DFT results

Compound & Space group & Case & Functional & Remark & Result & measured \\
\hline
Sb$_{4}$S$_{5}$ & P2$_{1}$, monoclinic & - & a fit to the RPA's screening (on r2SCAN's bands) & - & screening wavenumber 1.18 Å⁻¹ & - \\
MgBe$_{2}$Te$_{3}$ & Imm2, orthorhombic & - & r2SCAN+rVV10 & - & average volume per atom 25.7 Å3/atom & - \\
Sn$_{2}$Se$_{3}$ & P$\bar{3}$m1, trigonal & - & the Boltzmann equation for a metal (on r2SCAN's electron-phonon coupling, with PBEsol's spin-orbit correction) & - & r2SCAN electron mean free path at room temperature, including any spin-orbit correction 3.9 nm; r2SCAN electron-phonon resistivity at room temperature, SOC-corrected where applicable 127.51 micro-ohm cm; r2SCAN resistivity of a square wire of width 8 nm at room temperature, including any spin-orbit correction 143.6 micro-ohm cm; electron transport relaxation time τ$_{tr}$ at room temperature (Drude model, r2SCAN, incl. any SOC correction) 5.9 fs; maximum-to-minimum directional resistivity ratio 1.79; e-ph-limited resistivity at room temperature, minimised over current direction 108.77 micro-ohm cm & - \\
(112) KCa$_{2}$LaF$_{8}$ surface & I4/mmm, tetragonal & - & DFT-r2SCAN & - & ionization potential 8.01 eV & - \\
Sr3Bi2V3O14 & P-1 & - & DFT-r2SCAN & - & average volume per atom 14.6 Å3/atom & - \\
rock-salt ScBi & Fm-3m & - & the bands' velocities (r2SCAN, with PBEsol's spin-orbit correction) & - & bare plasma frequency from the r2SCAN functional, after any correction for spin-orbit effects 2.41 eV & - \\
AsN9 & P21/c & - & DFT-r2SCAN & - & mass density 2.26 g/cc; E$_{compound}$ − E$_{competing}$ phases 698 meV per atom; cohesive energy E$_{c}$ 3.91 eV atom⁻¹ & - \\
β-V$_{2}$N & P$\bar{3}$1m, trigonal & - & r2SCAN with the coupling to phonons & - & γ (r2SCAN, with SOC correction if any) 5.45 mJ/(mol K²) & - \\
VNi5 & C2/m & - & DFT-r2SCAN & - & mass density 8.90 g/cc; E$_{compound}$ − E$_{competing}$ phases 21 meV per atom; cohesive energy E$_{c}$ 4.78 eV atom⁻¹; density of states at the Fermi level 0.94 per eV per atom & - \\
TmCrO$_{3}$ & Pnma, orthorhombic & - & r2SCAN+U & 4f moments left out & magnetization M 0.00 μB/atom & - \\
Sr$_{2}$Zr$_{7}$O$_{16}$ & R$\bar{3}$, rhombohedral & - & r2SCAN+rVV10 & - & incompressibility 191 GPa & - \\
(31$\bar{1}$) AgCd$_{2}$InSe$_{4}$ surface & Cm, monoclinic & - & r2SCAN+rVV10 & - & specific surface energy 0.47 J m-2 & - \\
bcc Sb & - & - & r2SCAN+rVV10 & - & magnetization M 0.00 μB/atom & - \\
K$_{2}$S$_{3}$ & Cmc2$_{1}$, orthorhombic & - & DFT-HSE06 & - & calculated minimum direct band gap 2.42 eV & - \\
(310) Nb$_{3}$Ir surface & Pm$\bar{3}$n, cubic & - & DFT-r2SCAN & - & work function 4.06 eV & - \\
alpha-GeTe & R3m, rhombohedral & - & r2SCAN+D4 with the gap of HSE06, with independent particles & - & extinction coefficient k of the film at 248 nm 2.50; n (film, λ = 248 nm) 1.08 & - \\
SrPa2O6 & P-3m1 & - & DFT-HSE06 & - & calculated bandgap 4.89 eV & - \\
LaGaSe$_{2}$ & R$\bar{3}$m, rhombohedral & temperature: 300, bands: hse06, carriers: electrons, doping: 19 & strained cells' stresses (r2SCAN+rVV10) & - & longitudinal elastic modulus (AMSET input) 68 GPa & - \\
V5Ge2B & I4/mcm & (211) surface & DFT-r2SCAN & - & specific surface energy 2.37 J m-2 & - \\
CaZnSn & P63mc & - & r2SCAN, for the best-conducting or the mean polarisation & above a zero of ε1 at 0.36 eV that is too damped to count & lowest plasmon resonance energy (max-conductivity or avg. polarization) 12.97 eV & - \\
Sc6N5 & C2/m & - & DFT-PBEsol & - & bulk resistivity at room temperature 17.6 micro-ohm cm & - \\
aragonite-type PbCO$_{3}$ & - & - & r2SCAN+rVV10 & - & E$_{f}$ -1.53 eV atom⁻¹ & formation enthalpy -699.2 kJ/mol (cerussite, 298.15 K) \\
Ag$_{2}$CdSiSeS$_{3}$ & Cm, monoclinic & - & PBEsol, with HSE06's band energies & - & relative contribution of acoustic phonons to the resistivity for conduction electrons, to the nearest 5 per cent 5 %; electron momentum relaxation time 41 fs; electron mobility along the highest-mobility axis (full matrix elements) 340 cm² V⁻¹ s⁻¹; absolute value of the Seebeck coefficient S at n = 10¹⁸ cm⁻³ (n-type, same model) 270 uV/K; conduction-band density-of-states mass from the HSE06 band structure 0.21 mₑ; n-type weighted mobility μ$_{n}$(m$_{d}$*/m$_{0}$)^(3/2) 31 cm² V⁻¹ s⁻¹ & - \\
SiTeS & C2/m & - & DFT-HSE06 & - & calculated bandgap 2.15 eV & - \\
rhombohedral Ni$_{3}$C & - & wavelength: 633, thickness: 10 & DFT-PBEsol & - & lowest plasma energy E$_{p}$ over electric-field directions 3.43 eV; intermediate-to-maximum principal plasma frequency ratio 0.82; reflectance at 633 nm 52 %; LSPR quality factor −ε′/ε″ (λ = 633 nm) 0.11; lightness in CIE L*a*b* colour space 74; CIELAB red–green component 1 & - \\
LaRhGa$_{6}$ & P4/mmm, tetragonal & - & DFT-r2SCAN & - & magnetization M 0.00 μB/atom & - \\
Zr$_{2}$Se$_{2}$S & R$\bar{3}$m, rhombohedral & - & r2SCAN+rVV10 & - & mass density 5.59 g/cc; E$_{compound}$ − E$_{competing}$ phases 63 meV per atom; cohesive energy E$_{c}$ 5.73 eV atom⁻¹; density of states at the Fermi level 0.32 per eV per atom & - \\
rhombohedral Sb2Te3 & R-3m & - & Boltzmann equation in r2SCAN+D4 & - & off-diagonal share of the lattice thermal conductivity at room temperature from r2SCAN Boltzmann transport 11.00 %; direction-averaged lattice contribution to the thermal conductivity at room temperature from Boltzmann transport theory at the r2SCAN level 1.49 W/(m·K); r2SCAN BTE mode-averaged phonon linewidth normalized by frequency at room temperature 3.60 %; lowest principal lattice thermal conductivity at room temperature from the phonon Boltzmann equation with r2SCAN force constants 0.61 W/(m·K); κ$_{L}$,max/κ$_{L}$,min at room temperature (r2SCAN, BTE) 3.18 & thermal conductivity 2.4 W/(m K) (tetradymite, 298 K) \\
CaMg$_{2}$UN$_{4}$ & I4/mmm, tetragonal & - & DFT-r2SCAN & - & mass density 6.32 g/cc; E$_{compound}$ − E$_{competing}$ phases 52 meV per atom; cohesive energy E$_{c}$ 5.09 eV atom⁻¹ & - \\
Ga4GeSb2Se & I-42m & - & derived from AMSET without the carriers' screening of phonons (r2SCAN's bands fitted to HSE06's, with spin-orbit coupling), and from the phonons' Boltzmann equation (r2SCAN+rVV10) & - & peak p-type ZT at 600 K with the lattice thermal conductivity scaled from 300 K 0.343 & - \\
TiSn$_{2}$O$_{4}$ & P4$_{2}$/mbc, tetragonal & - & DFT-HSE06 & - & calculated minimum direct band gap 1.95 eV; calculated electronic band gap E$_{g}$ with SOC included 1.91 eV & band gap 1.5 eV (powder, surface photovoltage spectroscopy) \\
(310) TiNb$_{5}$ surface & C2/m, monoclinic & - & DFT-r2SCAN & - & specific surface energy 2.17 J m-2 & - \\